When Ca3SiN3 (R-3) is calculated with MACE-MPA-0+D3(BJ) (machine-learned potential), the arithmetic mean of the Voigt and Reuss shear moduli is 59.72 GPa, the E_VRH is 147.8 GPa, the c11 is 184.9 GPa, the c12 is 52.00 GPa, the c13 is 54.04 GPa and the c33 is 157.0 GPa.
When ScTa4Fe5 (P4/mmm) is calculated with MACE-MPA-0 (machine-learned potential), the arithmetic mean of the Voigt and Reuss shear moduli is 76.63 GPa, the E_VRH is 201.2 GPa, the c11 is 291.1 GPa, the c12 is 131.5 GPa, the c13 is 121.7 GPa and the c33 is 283.8 GPa.
When Ag3Ga (Pm-3m) is calculated with PET-OMAD-S (machine-learned potential), the arithmetic mean of the Voigt and Reuss shear moduli is 22.09 GPa, the E_VRH is 61.71 GPa, the c11 is 116.8 GPa, the c12 is 90.76 GPa, the c44 is 31.50 GPa and the ν (Hill average) is 0.397.
When In4GaP5 (R-3m) is calculated with MACE-MPA-0 (machine-learned potential), the arithmetic mean of the Voigt and Reuss shear moduli is 37.68 GPa, the E_VRH is 98.19 GPa, the c11 is 129.8 GPa, the c12 is 54.29 GPa, the c13 is 62.50 GPa and the c33 is 129.3 GPa.
We ran PET-OMAD-S (machine-learned potential) on Bi4SnTe4 (C2/m) and found that its arithmetic mean of the Voigt and Reuss shear moduli is 12.92 GPa, its E_VRH is 32.63 GPa, its ν (Hill average) is 0.262, its longitudinal sound velocity v_l (polycrystalline) is 2.231 km s⁻¹, its aggregate shear-wave velocity V_S is 1.266 km s⁻¹ and its θ_D from elastic constants is 130.0 K.
When TiWCo5CuAl4 (Pmmm) is calculated with MACE-MPA-0 (machine-learned potential), the arithmetic mean of the Voigt and Reuss shear moduli is 67.43 GPa, the E_VRH is 181.4 GPa, the ν (Hill average) is 0.345, the longitudinal sound velocity v_l (polycrystalline) is 6.049 km s⁻¹, the aggregate shear-wave velocity V_S is 2.940 km s⁻¹ and the θ_D from elastic constants is 425.2 K.
We ran MACE-MPA-0 (machine-learned potential) on cubic caesium cadmium chloride (Pm-3m) and found that its arithmetic mean of the Voigt and Reuss shear moduli is 13.37 GPa, its E_VRH is 34.28 GPa, its c11 is 46.14 GPa, its c12 is 16.19 GPa, its c44 is 12.40 GPa and its ν (Hill average) is 0.282.
We ran PET-OMAD-S (machine-learned potential) on K2InSbI6 (R3) and found that its arithmetic mean of the Voigt and Reuss shear moduli is 2.25 GPa, its E_VRH is 6.32 GPa, its c11 is 19.22 GPa, its c12 is 11.96 GPa, its c13 is 11.65 GPa and its c33 is 9.95 GPa.
We ran MACE-MPA-0 (machine-learned potential) on In5Te6 (C2/m) and found that its arithmetic mean of the Voigt and Reuss shear moduli is 16.22 GPa, its E_VRH is 41.03 GPa, its ν (Hill average) is 0.265, its longitudinal sound velocity v_l (polycrystalline) is 2.826 km s⁻¹, its aggregate shear-wave velocity V_S is 1.598 km s⁻¹ and its θ_D from elastic constants is 166.9 K.
When Cs2Na2Mg4Sb3As (I4mm) is calculated with PET-OMAD-S (machine-learned potential), the arithmetic mean of the Voigt and Reuss shear moduli is 9.29 GPa, the E_VRH is 23.69 GPa, the c11 is 42.51 GPa, the c12 is 13.42 GPa, the c13 is 9.52 GPa and the c33 is 19.87 GPa.
When FePtCo14 (Amm2) is calculated with EAM (force field), the arithmetic mean of the Voigt and Reuss shear moduli is 58.79 GPa, the E_VRH is 159.3 GPa, the ν (Hill average) is 0.355, the longitudinal sound velocity v_l (polycrystalline) is 5.142 km s⁻¹, the aggregate shear-wave velocity V_S is 2.438 km s⁻¹ and the θ_D from elastic constants is 364.0 K.
When Cs3SeO4F (I4/mcm) is calculated with SevenNet-0 (machine-learned potential), the arithmetic mean of the Voigt and Reuss shear moduli is 9.73 GPa, the E_VRH is 25.11 GPa, the c11 is 29.26 GPa, the c12 is 12.61 GPa, the c13 is 15.99 GPa and the c33 is 33.89 GPa.
When Ta4V2MnFe (P4/mmm) is calculated with SevenNet-0 (machine-learned potential), the arithmetic mean of the Voigt and Reuss shear moduli is 47.88 GPa, the E_VRH is 134.1 GPa, the c11 is 318.3 GPa, the c12 is 173.4 GPa, the c13 is 177.7 GPa and the c33 is 318.8 GPa.
We ran PET-OMat-S (machine-learned potential) on Li3BiSe4 (I-42m) and found that its arithmetic mean of the Voigt and Reuss shear moduli is 8.47 GPa, its E_VRH is 22.73 GPa, its c11 is 29.44 GPa, its c12 is 21.53 GPa, its c13 is 19.14 GPa and its c33 is 37.07 GPa.
We ran MACE-MPA-0 (machine-learned potential) on BaSrNb2O6 (Fm-3m) and found that its arithmetic mean of the Voigt and Reuss shear moduli is 72.61 GPa, its E_VRH is 189.6 GPa, its ν (Hill average) is 0.306, its longitudinal sound velocity v_l (polycrystalline) is 6.554 km s⁻¹, its aggregate shear-wave velocity V_S is 3.468 km s⁻¹ and its θ_D from elastic constants is 479.6 K.
We ran GFN1-xTB (tight binding) on Sn (tin) (Fm-3m) and found that its arithmetic mean of the Voigt and Reuss shear moduli is 78.57 GPa, its E_VRH is 206.4 GPa, its relative total energy (I4/mmm phase taken as zero) is -89.79 meV per atom, its ν (Hill average) is 0.314, its longitudinal sound velocity v_l (polycrystalline) is 5.438 km s⁻¹ and its aggregate shear-wave velocity V_S is 2.834 km s⁻¹. As measured, Sn (I41/amd) has a shear modulus of 19 GPa (single crystal), a Young's modulus of 54.3 GPa (polycrystal, 291 K, cast, static or longitudinal vibrations), a Poisson's ratio of 0.36, a longitudinal speed of sound of 3380 m/s (293 K) and a transverse speed of sound of 1.67 km/s (298 K).
We ran DFT (LDA) on MgAl2S4 (magnesium thioaluminate) (R-3m) and found that its arithmetic mean of the Voigt and Reuss shear moduli is 23.72 GPa, its E_VRH is 60.80 GPa, its c11 is 110.2 GPa, its c12 is 43.40 GPa and its c13 is 19.80 GPa.
We ran PET-OMat-S+D3(BJ) (machine-learned potential) on TiPdPb (F-43m) and found that its arithmetic mean of the Voigt and Reuss shear moduli is 43.78 GPa, its E_VRH is 117.8 GPa, its c11 is 175.2 GPa, its c12 is 103.5 GPa, its c44 is 50.02 GPa and its ν (Hill average) is 0.346.
When CTi2 (P-3m1) is calculated with SevenNet-0 (machine-learned potential), the arithmetic mean of the Voigt and Reuss shear moduli is 59.26 GPa, the E_VRH is 153.1 GPa, the c11 is 289.9 GPa, the c12 is 82.04 GPa, the c13 is 60.25 GPa and the c33 is 164.8 GPa.
We ran MACE-MPA-0 (machine-learned potential) on Y6In2O (Fm-3m) and found that its arithmetic mean of the Voigt and Reuss shear moduli is 31.94 GPa, its E_VRH is 80.98 GPa, its c11 is 90.93 GPa, its c12 is 41.64 GPa, its c44 is 38.00 GPa and its ν (Hill average) is 0.268.
We ran SevenNet-l3i5 (machine-learned potential) on NbCr3Al2C2 (P3m1) and found that its arithmetic mean of the Voigt and Reuss shear moduli is 63.79 GPa, its E_VRH is 169.4 GPa, its c11 is 234.2 GPa, its c12 is 125.3 GPa, its c13 is 118.9 GPa and its c33 is 285.9 GPa.
We ran PET-OMat-S (machine-learned potential) on ZrPt6Ag (P4/mmm) and found that its arithmetic mean of the Voigt and Reuss shear moduli is 71.94 GPa, its E_VRH is 192.9 GPa, its c11 is 264.3 GPa, its c12 is 163.3 GPa, its c13 is 174.2 GPa and its c33 is 268.1 GPa.
We ran DFT (r2SCAN) on RbBe4As3 (P4/mmm) (fixed CsBe4As3 cell) and found that its arithmetic mean of the Voigt and Reuss shear moduli is 29.21 GPa, its E_VRH is 70.39 GPa, its c11 is 129.0 GPa, its c12 is 2.72 GPa and its c13 is 11.75 GPa.
When Cd2Hg2SeTe3 (P3m1) is calculated with MACE-MPA-0 (machine-learned potential), the arithmetic mean of the Voigt and Reuss shear moduli is 12.18 GPa, the E_VRH is 32.72 GPa, the c11 is 53.60 GPa, the c12 is 31.25 GPa, the c13 is 21.09 GPa and the c33 is 58.28 GPa.